First-principles data

1. Cd1 Se1 Te2 Zn2 [P2]: r2SCAN calculated smallest direct gap 0.867 eV
2. As1 Mn2 N1 Sr1 [Cmcm]: r2SCAN calculated smallest direct gap 0.794 eV
3. cubic boron arsenide, under uniaxial strain of -1% in the [001] direction: DSH calculated smallest direct gap 4.050 eV [expt.: unstrained BAs (F-43m): smallest direct gap = 4.12 eV (298 K, ellipsometry)]
4. 1T-HfSe2 [P-3m1]: M08-SO calculated smallest direct gap 4.523 eV [expt.: smallest direct gap = 2.02 eV (1T, reflectivity)]